DFT results

When trigonal Mg2Pd3Sb [P-3m1, #164] is calculated with r²SCAN+SOC, the mean atomic volume is 16.6 Å3/atom.

We ran hybrid DFT (HSE06) on trigonal LaSc2NO2 [P-3m1, #164] and found that its average DOS within approximately ±0.2 eV of the Fermi level is 0.128 states/eV per atom.

We ran DFT (r2SCAN) on monoclinic SrCa3O8 [P2, #3] and found that its calculated energy gap is 3.56 eV.

When monoclinic Sn5SeTe4 [C2/m, #12] is calculated with DFT (r2SCAN), the crystal density is 6.285 g/cm³, the mean distance to the closest neighbouring atom is 3.108 Å, the unit-cell edge length a is 14.77 Å, the b is 4.458 Å, the c-axis lattice parameter is 10.91 Å and the β (conventional cell) is 119.5 °.

When tetragonal BaGaAlS4 [P4/nbm, #125] is calculated with DFT (PBEsol), the electron effective mass is 0.38 m₀.

We ran PBEsol+DMFT on trigonal CV2 [P-3m1, #164] (sheared by +3.6% between the [0001] and [1-100] axes) and found that its calculated energy gap is 0.00 eV. In the lab, unstrained VC0.5 (alloy, orthorhombic, Pbcn) shows a band gap of 0 eV (a metal, no gap).

We ran DFT-LDA on hexagonal BaBr2 (remark: doubtful: it includes the strain energy of another functional's geometry) and found that its formation enthalpy is -2.55 eV atom⁻¹. Experimentally, BaBr2 (Pnma) has a formation enthalpy of -757.3 kJ/mol (298 K).

When trigonal SiBiSe3 [P-31m, #162] is calculated with HSE06+D3, the calculated energy gap is 1.38 eV.

We ran DFT (PBEsol) on tetragonal Zr5Pt3 [P-4m2, #115] and found that its formation enthalpy is -0.76 eV atom⁻¹.

When orthorhombic Sr5Se4Te [Immm, #71] (+1.2% axial strain in the [001] direction) is calculated with optB88-vdW, the strain energy per atom is 0.878 meV atom⁻¹ and the stress along the uniaxial loading direction (positive for tension) is 0.734 GPa.

When trigonal HgCdTe2 [P3m1, #156] (using the PbCdTe2 cell parameters) is calculated with DFT-LDA, the calculated energy gap is 0.00 eV.

When orthorhombic Mn2FeNi [Pmm2, #25] (at 4 GPa) is calculated with DFT (PBEsol), the mean atomic volume is 10.0 Å3/atom.

We ran hybrid DFT (HSE06) on IrNiSi [P42/mmc] and found that its average DOS within approximately ±0.2 eV of the Fermi level is 0.252 states/eV per atom.

When monoclinic CoSnSi [P2_1/m, #11] is calculated with DFT (PBEsol), the crystal density is 7.355 g/cm³, the mean distance to the closest neighbouring atom is 2.416 Å, the unit-cell edge length a is 4.539 Å, the b is 4.016 Å, the c-axis lattice parameter is 5.301 Å and the β (conventional cell) is 106.0 °.

When rhombohedral SrPdCl6 [R-3, #148] is calculated with DFT (PBEsol), the lowest optical-branch frequency at the BZ center (negative for an imaginary mode) is 74.44 cm-1, the mean high-frequency relative permittivity is 4.976 and the polarization-averaged long-wavelength refractive index is 2.231.

When InAg [P63/mmc] is calculated with r²SCAN-L, the formation enthalpy is 0.02 eV atom⁻¹.

When CaLaIr2 [Fm-3m] is calculated with mBEEF, the formation enthalpy is -0.25 eV atom⁻¹.

When tetragonal MnCo5Sb [P4/mmm, #123] is calculated with hybrid DFT (HSE06) (remark: doubtful), the mean atomic volume is 14.5 Å3/atom.

We ran CHGNet 0.3.0 (machine-learned potential) on magnetite (Fe3O4) (at 20 GPa) (remark: without LO-TO splitting) and found that its highest optical phonon frequency at Γ is 639 cm-1. In the lab, Fe3O4 (cubic inverse spinel, Fd-3m) at ambient pressure shows a highest zone-centre phonon of 668 cm⁻¹ (single crystal, Raman spectroscopy).

We ran optB88-vdW on tetragonal WNi3Zn2 [P4/mmm, #123] and found that its average DOS within approximately ±0.4 eV of the Fermi level is 0.552 states/eV per atom.

We ran rev-vdW-DF2 on MgSc2InN [P4/mmm] and found that its average DOS within approximately ±0.2 eV of the Fermi level is 0.215 states/eV per atom.

When orthorhombic AuBO2 [Fmmm, #69] is calculated with optB86b-vdW, the calculated direct gap Eg,dir is 1.282 eV.

We ran DFT (r2SCAN) on orthorhombic In2Ga4PAs5 [Pmm2, #25] and found that its direction-averaged hole mass mh (harmonic mean) is 0.116 m₀.

We ran r²SCAN+D3(BJ)-ATM on tetragonal Ba2AgCuTe2F2 [P-4m2, #115] and found that its lowest optical-branch frequency at the BZ center (negative for an imaginary mode) is 10.28 cm-1, its mean high-frequency relative permittivity is 5.920 and its polarization-averaged long-wavelength refractive index is 2.433.

We ran mBJ on orthorhombic Hg2Cd2SeTe3 [Fmm2, #42] and found that its electron effective mass is 0.08 m₀.

We ran DFT-LDA on rock-salt BaO (ε_biax = +2.4% in the (001) plane, all other strains zero) and found that its strain energy per atom is 13.08 meV atom⁻¹ and its mean in-plane normal stress in the tension-positive convention is 4.204 GPa.

When YCu4Zn2 [I4/mmm] is calculated with DFT (PBEsol), the formation enthalpy is -0.23 eV atom⁻¹.

When rhombohedral Ti3Te5Se [R3, #146] is calculated with HSE06+D3(BJ), the average DOS within approximately ±0.2 eV of the Fermi level is 0.294 states/eV per atom.

We ran HSE06@PBE on trigonal BeCd2SeTe2 [P3m1, #156] and found that its calculated direct gap Eg,dir is 1.308 eV.

We ran HISS+SOC on tetragonal Cu4TiSe4 [I-42m, #121] and found that its calculated direct gap Eg,dir is 2.671 eV. In the lab, Cu4TiSe4 (cubic, sulvanite-related 2x2x2 superstructure, F-43c) shows a smallest direct gap of 1.31 eV (powder, diffuse reflectance).

When orthorhombic Pd3ZnO6 [Cmmm, #65] is calculated with DFT (r2SCAN), the formation enthalpy is -0.77 eV atom⁻¹.

We ran LAK on Sn2ZrSiO6 [R3] (remark: doubtful: it includes the strain energy of another functional's geometry) and found that its formation enthalpy is -2.48 eV atom⁻¹.